LaRhBi [F-43m] by anisotropic Eliashberg theory in PBEsol => superconducting temperature by anisotropic Eliashberg theory 14.2 K
RbCu2VS4 [Ama2] by HSE => theoretical band gap 2.12 eV [expt.: band gap = 1.45 eV (optical measurement)]
lanthanum monobromide [P6_3/mmc] by GGA-PBEsol => resistivity at 300 K 19.1 μΩ cm
Li2Ca2MgTl5 [P4/mbm] by r²SCAN => volume 24.5 Å³/atom
Cs2Pt3Se4 [Fmmm] by GGA-PBE => magnetic moment 0.00 μB/atom
LaCoSi2 [Cmcm] by GGA-PBEsol => volume 17.4 Å³/atom
RbGeSiH [Pmn2_1] by r2SCAN with independent particles and r2SCAN's gap, where absorption reaches 1 per μm (remark: by direct transitions alone, 0.57 eV above the indirect gap) => photon energy at which absorption reaches 1 per μm 1.88 eV
ordered LiCd0.75Zn0.25P [I-42m] by HSE => theoretical least direct gap 1.63 eV
BaIrIn5 [P4/mmm] by r²SCAN => magnetic moment 0.00 μB/atom
ErNb3C4 [R-3m] by r²SCAN => formation energy -0.64 eV/atom
Sc2Ir2CdSb2 [P-4m2] by r2SCAN+rVV10 => volume 19.4 Å³/atom
barium zinc oxide [P3_121] by r²SCAN => density-of-states mass of the electrons 0.40 mₑ, electron mass in the lightest direction 0.38 mₑ, electron mass in the heaviest direction 0.42 mₑ, electrons' distance to the next band at their edge 1.59 eV, density-of-states mass of the holes 4.76 mₑ, hole mass in the lightest direction 3.84 mₑ
Y2SiCl2 [P6_3mc], temperature: 600, bands: hse06 by Boltzmann transport at a constant relaxation time (r2SCAN's bands fitted to HSE06's, with spin-orbit coupling) => Seebeck coefficient without doping at 600 K -230 μV/K
NbO2(ClO2) [C2] by r2SCAN+rVV10 (remark: without LO-TO splitting) => highest zone-center phonon 970 cm-1
LaAuBi [P6_3/mmc] by r2SCAN+rVV10 => volume 28.1 Å³/atom
ScZr2Ga2 [P4/mbm] by r2SCAN, from the Fermi surface => mean plasma frequency 2.52 eV
Sn3TeI2Br2 [P-3m1] by HSE => theoretical band gap 1.54 eV
Cu2ZrBr6 [R-3] by r2SCAN+rVV10 => mean electron mass within the layers 1.34 mₑ
La2ReO5(CN) [Pm] by r2SCAN+rVV10 => volume 14.1 Å³/atom
PbSb2O6-type strontium metaantimonate by r2SCAN, averaged at 300 K => mean hole mass 5.28 mₑ
A15 Ta3Si by r²SCAN => theoretical band gap 0.00 eV [expt.: band gap = 0 eV (A15, a metal, no gap)]
LiSrP [Pnma] by r2SCAN, of the electrons alone, at long wavelengths => birefringence 0.042, refractive index 2.663
WTcIr2 [Pmm2], compare: structure by RPBE against the same structure => energy in RPBE above the lower structure in its try's report 23 meV per atom
P2S [Fddd], temperature: 300 by Boltzmann equation in PET-MAD, on a structure that the potential relaxed and DFT didn't => mean lattice thermal conductivity at 300 K by the Boltzmann equation in a learned potential 3.03 W/(m K), lattice thermal conductivity in its best direction at 300 K by the Boltzmann equation in a learned potential 3.37 W/(m K), lattice thermal conductivity in its worst direction at 300 K by the Boltzmann equation in a learned potential 2.74 W/(m K), ratio of the best direction's lattice thermal conductivity to the worst's at 300 K by the Boltzmann equation in a learned potential 1.23, mean lattice thermal conductivity with one isotope of each element at 300 K by the Boltzmann equation in a learned potential 3.04 W/(m K), mean width of the phonons, as a share of their frequency, at 300 K by the Boltzmann equation in a learned potential 1.6 %
ordered BaHf0.5Ti0.5O3 [Fm-3m] by r²SCAN => volume 13.6 Å³/atom
thorium nitride bromide [P4/nmm] by r2SCAN+rVV10 => static dielectric constant 19.9
Al4ZrN5 [R3m] by r²SCAN => formation energy -1.60 eV/atom
ThSiTe [P4/nmm] by r²SCAN => theoretical band gap 0.00 eV
Tl3(BH4)Br2 [Imm2] by r2SCAN+rVV10 => formation energy -0.41 eV/atom
Ba5(AsO4)3Cl [P63/m] by r²SCAN => volume 17.9 Å³/atom [expt.: volume = 17.79 Å³/atom (298 K, diffraction)]
MgGaGe [P4/nmm] by r²SCAN => density 4.66 g/cm³, energy above competing phases 206 meV/atom, cohesive energy 2.78 eV/atom, states at Fermi level 0.37 per eV per atom
K2NiF4-type dicalcium germanate [I4/mmm] by HSE => theoretical band gap 5.12 eV